Calculated properties

With HISS, we obtain for L12 NbRu3 [Pm-3m] a volume of 14.1 Å³ per atom.
With PET-OMAD-S (machine-learned potential), we obtain for HfZr2Pt3Ga3 [Amm2] a volume of 17.1 Å³ per atom.
Calculations on Zn5HgO6 [C2/m] with DFT-PBEsol yield a volume of 10.5 Å³ per atom.
Calculations on RbSrCO3F [P-6m2] with DFT-PBEsol yield a volume of 16.3 Å³ per atom. When it is measured, the volume is 16.65 Å³/atom (293 K, diffraction).
With DFT-HSE06, we obtain for Zr5Nb3Pd2 [Amm2] (remark: doubtful: it relaxed to a cell whose proportions differ from the given one's by over 8%) a volume of 19.8 Å³ per atom.
With DFT-r2SCAN, we obtain for TaAgAl [I4mm] a volume of 16.6 Å³ per atom.
With DFT-r2SCAN, we obtain for Pt5GeSi3 [Amm2] a volume of 15.6 Å³ per atom.
With DFT-PBEsol, we obtain for BaLaZr2O6 [P4/mmm] a volume of 14.3 Å³ per atom.
With DFT-r2SCAN, we obtain for Ba2Sc2AsP [Imma] a volume of 33.1 Å³ per atom.
Calculations on strontium carbodiimide [C2/m] with DFT-PBEsol yield a volume of 16.9 Å³ per atom. Experiment gives SrCN2 (R-3m) a volume of 17.12 Å³/atom (293 K, diffraction).
Calculations on cubic titanium trialuminide ((001) biaxial strain, ε = -0.5%) with DFT-PBEsol yield a volume of 15.3 Å³ per atom.
With PET-OMat-S (machine-learned potential), we obtain for SrMgLa2 [Pmm2] a volume of 36.9 Å³ per atom.
With DFT-PBEsol, we obtain for HgZnSTe [I212121] a volume of 26.2 Å³ per atom.
Calculations on VNi6Sn [P4/mmm] with DFT-HSE06 yield a volume of 11.6 Å³ per atom.
With DFT-HSE06, we obtain for Li4Hf2ZnIn5 [I4/mmm] a volume of 18.8 Å³ per atom.
Calculations on CoNiAg [I4mm] with DFT-PBEsol yield a volume of 12.6 Å³ per atom.
With DFT-PBEsol, we obtain for Cu5In [P-62m] a volume of 12.8 Å³ per atom.
With r2SCAN+SOC, we obtain for In5AlAs2Sb4 [P3m1] ((0001) biaxial strain, ε = -1%) a volume of 31.5 Å³ per atom.
With HSEsol, we obtain for In7Sn3 [C2/m] a volume of 25.7 Å³ per atom.
Calculations on Pb2MgSn2S5 [R-3m] with r2SCAN+SOC yield a volume of 24.0 Å³ per atom.
With DFT-r2SCAN, we obtain for BiMoN3 [Cmcm] a volume of 14.6 Å³ per atom.
With r2SCAN+D3(BJ)-ATM, we obtain for CaTiF6 [Fm-3m] a volume of 17.4 Å³ per atom. Experiment gives CaTiF6 (R-3m) a volume of 16.99 Å³/atom (diffraction).
Calculations on Ti3Ru [Fm-3m] with MACE-MPA-0 (machine-learned potential) yield a volume of 15.6 Å³ per atom.
Calculations on cadmium germanium diarsenide [P-4m2] with DFT (LDA) yield a volume of 24.4 Å³ per atom.
With BLYP, we obtain for In3Al2P3As2 [Imm2] a volume of 26.4 Å³ per atom.
Calculations on zinc monoxide [R3m] with MACE-MPA-0 (machine-learned potential) yield a volume of 12.4 Å³ per atom. Experimentally, ZnO (P63mc) has a volume of 11.90 Å³/atom (293 K, diffraction).
Calculations on InGa2NSb2 [Cm] with PET-MAD-S 1.6 (machine-learned potential) yield a volume of 23.2 Å³ per atom.
Calculations on GaAl4P3As2 [R3m] with DFT-PBEsol yield a volume of 21.3 Å³ per atom.
Calculations on R-12 [Fdd2] (at p = 1.5 GPa) with HSE06+D3(BJ) yield a volume of 17.7 Å³ per atom.
With DFT-r2SCAN, we obtain for Sc3InN4 [Pmmm] a volume of 11.8 Å³ per atom.
Calculations on VB3 [R-3m] with DFT-r2SCAN yield a volume of 8.4 Å³ per atom.
With DFT-PBEsol, we obtain for YRuIrSi2 [I-4m2] a volume of 16.2 Å³ per atom.